Calculated properties

PBEsol predicts that Sc2YS3 (P-3m1) has a C33 of 149.2 GPa, a C44 of 89.71 GPa, a polycrystalline Poisson's ratio ν (Hill average) of 0.279, a longitudinal acoustic velocity (polycrystalline average) of 6.574 km s⁻¹, an isotropic aggregate VS of 3.638 km s⁻¹ and an elastic Debye temperature θD of 459.4 K. HSE06 gives Al6CuNi3 (P3m1) a C33 of 279.9 GPa, a C44 of 95.86 GPa and a polycrystalline Poisson's ratio ν (Hill average) of 0.220. PBEsol gives IrRu5 (P-62m) a C33 of 722.3 GPa, a C44 of 199.3 GPa, a polycrystalline Poisson's ratio ν (Hill average) of 0.246, a longitudinal acoustic velocity (polycrystalline average) of 6.711 km s⁻¹, an isotropic aggregate VS of 3.897 km s⁻¹ and an elastic Debye temperature θD of 541.6 K. PBEsol predicts that ZnRh3Nb2 (P4/mmm) has a C33 of 309.2 GPa, a C44 of 107.5 GPa, a polycrystalline Poisson's ratio ν (Hill average) of 0.338, a longitudinal acoustic velocity (polycrystalline average) of 5.618 km s⁻¹, an isotropic aggregate VS of 2.781 km s⁻¹ and an elastic Debye temperature θD of 379.9 K. HSE06 predicts that GaAgSc (P-6m2) has a C33 of 124.5 GPa, a C44 of 45.75 GPa and a polycrystalline Poisson's ratio ν (Hill average) of 0.255. PBEsol predicts that C40 tantalum digermanide (P6422) has a C33 of 425.0 GPa, a C44 of 107.9 GPa, a polycrystalline Poisson's ratio ν (Hill average) of 0.215, a longitudinal acoustic velocity (polycrystalline average) of 5.312 km s⁻¹, an isotropic aggregate VS of 3.201 km s⁻¹ and an elastic Debye temperature θD of 419.8 K. PBEsol predicts that Pb2Pd (I4/mcm) has a C33 of 117.2 GPa, a C44 of 15.86 GPa, a polycrystalline Poisson's ratio ν (Hill average) of 0.374, a longitudinal acoustic velocity (polycrystalline average) of 2.954 km s⁻¹, an isotropic aggregate VS of 1.327 km s⁻¹ and an elastic Debye temperature θD of 156.9 K. When it is measured, the Debye temperature is 152 K (calorimetric, low-temperature specific heat). r2SCAN+D3(BJ) gives PtNb3S8 (P-3m1) a C33 of 41.98 GPa, a C44 of 13.92 GPa, an ω_max(Γ) of the simulation cell of 368.2 cm⁻¹ and a polycrystalline Poisson's ratio ν (Hill average) of 0.267. PBEsol gives V3HfC4 (R-3m) a C33 of 534.6 GPa, a C44 of 234.5 GPa, a polycrystalline Poisson's ratio ν (Hill average) of 0.221, a longitudinal acoustic velocity (polycrystalline average) of 8.368 km s⁻¹, an isotropic aggregate VS of 5.011 km s⁻¹ and an elastic Debye temperature θD of 777.6 K. PBEsol predicts that TaNa2CsS4 (I-42m) has a C33 of 28.26 GPa, a C44 of 6.08 GPa, a polycrystalline Poisson's ratio ν (Hill average) of 0.333, a longitudinal acoustic velocity (polycrystalline average) of 3.071 km s⁻¹, an isotropic aggregate VS of 1.537 km s⁻¹ and an elastic Debye temperature θD of 167.5 K. r2SCAN gives Ga2CuLiSe4 (I-42m) a C33 of 77.16 GPa, a C44 of 32.24 GPa, an ω_max(Γ) of the simulation cell of 378.2 cm⁻¹, a polycrystalline Poisson's ratio ν (Hill average) of 0.299, a longitudinal acoustic velocity (polycrystalline average) of 4.285 km s⁻¹ and an isotropic aggregate VS of 2.295 km s⁻¹. PBEsol predicts that BiSr3O6 (R-3) has a C33 of 106.4 GPa, a C44 of 30.72 GPa and a polycrystalline Poisson's ratio ν (Hill average) of 0.309. PBEsol gives InZn2Ba4 (R-3m) a C33 of 34.10 GPa, a C44 of 11.42 GPa, a polycrystalline Poisson's ratio ν (Hill average) of 0.243, a longitudinal acoustic velocity (polycrystalline average) of 2.501 km s⁻¹, an isotropic aggregate VS of 1.457 km s⁻¹ and an elastic Debye temperature θD of 143.5 K. PBEsol gives SrMgIrO6 (P312) a C33 of 92.78 GPa, a C44 of 39.45 GPa, a polycrystalline Poisson's ratio ν (Hill average) of 0.321, a longitudinal acoustic velocity (polycrystalline average) of 4.875 km s⁻¹, an isotropic aggregate VS of 2.504 km s⁻¹ and an elastic Debye temperature θD of 348.7 K. PBEsol predicts that kappa-Mo4Zr9O3 has a C33 of 303.3 GPa, a C44 of 63.94 GPa and a polycrystalline Poisson's ratio ν (Hill average) of 0.316. PBEsol predicts that YIr3B2 (P6/mmm) has a C33 of 372.8 GPa, a C44 of 136.6 GPa, a polycrystalline Poisson's ratio ν (Hill average) of 0.274, a longitudinal acoustic velocity (polycrystalline average) of 5.626 km s⁻¹, an isotropic aggregate VS of 3.141 km s⁻¹ and an elastic Debye temperature θD of 440.6 K. PBEsol gives La4Au2Ag3 (P-3m1) a C33 of 75.06 GPa, a C44 of 14.95 GPa, a polycrystalline Poisson's ratio ν (Hill average) of 0.371, a longitudinal acoustic velocity (polycrystalline average) of 3.043 km s⁻¹, an isotropic aggregate VS of 1.380 km s⁻¹ and an elastic Debye temperature θD of 159.3 K. PBEsol predicts that Ti3Hf4C3N4 (R3m) has a C33 of 491.8 GPa, a C44 of 203.1 GPa and a polycrystalline Poisson's ratio ν (Hill average) of 0.212. PBEsol predicts that Al2Co2Ti (I4mm) has a C33 of 192.7 GPa, a C44 of 110.0 GPa, a polycrystalline Poisson's ratio ν (Hill average) of 0.284, a longitudinal acoustic velocity (polycrystalline average) of 6.884 km s⁻¹, an isotropic aggregate VS of 3.783 km s⁻¹ and an elastic Debye temperature θD of 541.5 K. PBEsol gives ordered AlP0.5As0.5 (R-3m) a C33 of 148.1 GPa, a C44 of 59.35 GPa and a polycrystalline Poisson's ratio ν (Hill average) of 0.280. PBEsol predicts that AlZn2Pd5 (I4/mmm) has a C33 of 212.3 GPa, a C44 of 91.27 GPa, a polycrystalline Poisson's ratio ν (Hill average) of 0.348, a longitudinal acoustic velocity (polycrystalline average) of 5.044 km s⁻¹, an isotropic aggregate VS of 2.436 km s⁻¹ and an elastic Debye temperature θD of 338.3 K. PBEsol gives CdZn3Se3Te (R3m) a C33 of 98.12 GPa, a C44 of 20.23 GPa, an ω_max(Γ) of the simulation cell of 203.2 cm⁻¹, a polycrystalline Poisson's ratio ν (Hill average) of 0.322, a longitudinal acoustic velocity (polycrystalline average) of 3.994 km s⁻¹ and an isotropic aggregate VS of 2.046 km s⁻¹. PBEsol gives AlCu3Ag4 (R3m) a C33 of 211.6 GPa, a C44 of 35.99 GPa, a polycrystalline Poisson's ratio ν (Hill average) of 0.352, a longitudinal acoustic velocity (polycrystalline average) of 4.477 km s⁻¹, an isotropic aggregate VS of 2.141 km s⁻¹ and an elastic Debye temperature θD of 293.0 K. PBEsol gives WTaGe2Si2 (P4/mmm) a C33 of 426.0 GPa, a C44 of 186.7 GPa, a polycrystalline Poisson's ratio ν (Hill average) of 0.183, a longitudinal acoustic velocity (polycrystalline average) of 6.123 km s⁻¹, an isotropic aggregate VS of 3.813 km s⁻¹ and an elastic Debye temperature θD of 512.2 K. LDA gives Ru3WSi2 (P4/mmm) a C33 of 497.7 GPa, a C44 of 127.7 GPa and a polycrystalline Poisson's ratio ν (Hill average) of 0.300. PBEsol predicts that SnGaIr2Ba (P4/nmm) has a C33 of 152.0 GPa, a C44 of 38.24 GPa, a polycrystalline Poisson's ratio ν (Hill average) of 0.352, a longitudinal acoustic velocity (polycrystalline average) of 3.820 km s⁻¹, an isotropic aggregate VS of 1.827 km s⁻¹ and an elastic Debye temperature θD of 220.9 K. PBEsol gives Sc2HfGe2 (P4/mbm) a C33 of 134.9 GPa, a C44 of 80.99 GPa, a polycrystalline Poisson's ratio ν (Hill average) of 0.229, a longitudinal acoustic velocity (polycrystalline average) of 5.163 km s⁻¹, an isotropic aggregate VS of 3.063 km s⁻¹ and an elastic Debye temperature θD of 378.3 K. PBEsol predicts that Al2ZnAu2La (P-3m1) has a C33 of 122.0 GPa, a C44 of 23.43 GPa, a polycrystalline Poisson's ratio ν (Hill average) of 0.355, a longitudinal acoustic velocity (polycrystalline average) of 3.879 km s⁻¹, an isotropic aggregate VS of 1.839 km s⁻¹ and an elastic Debye temperature θD of 228.2 K. r2SCAN predicts that GaGe2Sb (I-42d) has a C33 of 97.16 GPa, a C44 of 49.23 GPa, a polycrystalline Poisson's ratio ν (Hill average) of 0.219, a theoretical Vickers hardness (Hv, empirical model) of 6.017 GPa, a longitudinal acoustic velocity (polycrystalline average) of 4.543 km s⁻¹ and an isotropic aggregate VS of 2.724 km s⁻¹. PBEsol predicts that Pd3CoSe6 (R-3) has a C33 of 77.55 GPa, a C44 of 24.98 GPa, a polycrystalline Poisson's ratio ν (Hill average) of 0.328, a longitudinal acoustic velocity (polycrystalline average) of 3.744 km s⁻¹, an isotropic aggregate VS of 1.896 km s⁻¹ and an elastic Debye temperature θD of 238.3 K. GAM gives LiBC (P-6m2) a C33 of 200.8 GPa, a C44 of 35.98 GPa and a polycrystalline Poisson's ratio ν (Hill average) of 0.184. PBEsol gives Pt5V4Nb (P4/mmm) a C33 of 452.4 GPa, a C44 of 172.2 GPa, a polycrystalline Poisson's ratio ν (Hill average) of 0.264, a longitudinal acoustic velocity (polycrystalline average) of 5.586 km s⁻¹, an isotropic aggregate VS of 3.163 km s⁻¹ and an elastic Debye temperature θD of 432.6 K.